DFT results

compound; symmetry; case; method; remark; result; experimental value
In₂N₅Sc₃; I4/mmm; -; PBEsol0; doubtful: the step to a band edge, which was taken from another method's bands, may not hold here; computed Eg (direct) 2.007 eV; -
NZr; P6₃/mmc; -; DFT (LDA); -; V/N 12.1 Å^3/atom; NZr (Fm-3m): volume 11.99 Å³/atom (diffraction)
Ge₂InS₅Sb; -; sheet; DFT (r2SCAN); -; electron effective mass m* 0.29 m_0; -
Pt₃V; Pm3̄m; -; r2SCAN+rVV10; -; V/N 14.7 Å^3/atom; volume 14.49 Å³/atom (diffraction)
N₂NbRu; P3m1; at a pressure of 3 GPa; DFT-PBE; -; "length of lattice vector a 3.267 angstrom; lattice constant c 5.380 angstrom; crystallographic density Dx 7.413 g/cm³; mean nearest-neighbor separation 1.981 angstrom; shortest N–neighbor distance in the first coordination shell 1.906 angstrom; distance from N to its farthest first-shell neighbor 2.145 angstrom"; -
HfO₅W; I4mm; -; AM05; doubtful; hole eff. mass (directional harmonic avg.) 1.522 m_0; -
pyrite-type F₂Mg; -; at a pressure of 10 GPa; DFT-PBEsol; doubtful; hole eff. mass (directional harmonic avg.) 2.746 m_0; -
quartz-type GaO₄P; -; +2.4% (0001) biaxial strain; DFT-PBE; -; "strain energy Es 2.648 meV atom⁻¹; mean in-plane stress σ∥ (positive = tensile) 1.545 GPa"; -
Mn2RhCoGe2; P-6m2; -; AM05; -; "electronic density of states near the Fermi level (within about 0.2 eV) 0.705 states/eV per atom; spin polarization around the Fermi energy -16.55 %; maximum spin magnetic moment on a single atom 2.804 Bohr magnetons"; -
InSbSe₃; -; sheet, at the lattice parameters of BiSbSe₃; rev-vdW-DF2; doubtful; conduction band minimum below the vacuum level 5.01 eV; -
Ge₂Si; P3̄m1; -; hybrid DFT (HSE06); -; computed electronic band gap 1.08 eV; -
In3PAsSb; Cm; -1.5% uniaxial strain along [100]; DFT-PBEsol; -; V/N 28.8 Å^3/atom; -
AlLi₂Rh; F4̄3m; -; DFT-PBEsol; -; "crystallographic density Dx 4.568 g/cm³; mean nearest-neighbor separation 2.570 angstrom; length of lattice vector a 5.935 angstrom; mean distance between the aluminum site and the 8 closest atoms 2.570 angstrom"; a = 6.011 Å (diffraction)
monoclinic AlGaO₃; C2/m; strained +6.75% in shear between [001] and [010]; DFT-PBEsol; -; electron effective mass m* 0.32 m_0; -
AlMoN; P4/nmm; at the lattice parameters of NbAlN; DFT-PBE; -; computed electronic band gap 0.00 eV; -
AlGaP₂; R3m; -2.4% (0001) biaxial strain; DFT-PBEsol; without LO-TO splitting; highest Γ-point phonon frequency 462 1/cm; -
Sb₄Se₃Te₃; -; sheet; DFT-PBE; -; conduction band minimum below the vacuum level 4.65 eV; -
Ge₅N₈Si; F4̄3m; +1.5% axial strain in the [111] direction; DFT-PBEsol; -; electron effective mass m* 0.38 m_0; -
PdPtSi; F4̄3m; -; DFT-PBE; -; "electronic density of states near the Fermi level (within about 0.2 eV) 0.477 states/eV per atom; average vF 6.290 10⁵ m/s"; -
CsLiO₆Ta₂; Amm2; -; PBE0@PBE; -; computed Eg (direct) 5.664 eV; -
rock salt SrTe; Fm3̄m; -; DFT-PBE; -; V/N 37.7 Å^3/atom; -
PtGe; P-3m1; on the lattice of SnGe; DFT (r2SCAN); -; electronic density of states near the Fermi level (within about 0.2 eV) 0.474 states/eV per atom; -
Ba₂O₆PbSn; Fm3̄m; -1% (001) biaxial strain; DFT-PBE; -; lowest zone-center optical phonon frequency (negative if imaginary) -140.7 1/cm; -
Nb5Si3; P63/mcm; -; DFT-PBE; -; "crystallographic density Dx 6.975 g/cm³; mean nearest-neighbor separation 2.614 angstrom; length of lattice vector a 7.565 angstrom; lattice constant c 5.273 angstrom; average distance from the Nb site to its first coordination shell 2.954 angstrom"; density 7.05 g/cm³ (hexagonal, stabilized by carbon, nitrogen and boron), a = 7.52, c = 5.238 Å (D8_8)
ScIn3N4; Pm-3m; -4.5% biaxial strain in the (001) plane; DFT-PBE; without LO-TO splitting; highest Γ-point phonon frequency 581 1/cm; -
BiO₄P; I4₁/amd; -; PET-OMAD-S (machine-learned potential); without LO-TO splitting; highest Γ-point phonon frequency 988 1/cm; BiO4P (P21/c): highest zone-centre phonon 1076 cm⁻¹ (FTIR of powder)
In₂SSe; R3m; -; PET-OMAD-S+D3(BJ) (machine-learned potential); -; c44 18.16 GPa; -
N₂SiZn; P3m1; -; PET-OMat-S (machine-learned potential); -; c44 72.76 GPa; -
IPW; -; sheet, in-plane strain: +3%, biaxial; MACE-MPA-0 (machine-learned potential); without LO-TO splitting; highest Γ-point phonon frequency 259 1/cm; -
Hg₆SSe₃Te₂; P3m1; -; DFT (r2SCAN); -; V/N 31.0 Å^3/atom; -
GeSiTi₂; Pmmm; -0.75% (001) biaxial strain; DFT-PBE; -; V/N 15.6 Å^3/atom; -
Fe₂Mn₃Pt₃; P4mm; -; MACE-MPA-0 (machine-learned potential); -; V/N 13.6 Å^3/atom; -